Simulation summary

* RuAl$_2$ (I4/mmm), under uniaxial strain of +0.75% in the [001] direction: rSCAN theoretical electronic band gap 0.00 eV; vs observed: unstrained RuAl2 (Fddd): band gap = 0.3 eV (polycrystal, 95% dense, Arrhenius fit of resistivity above 500 K)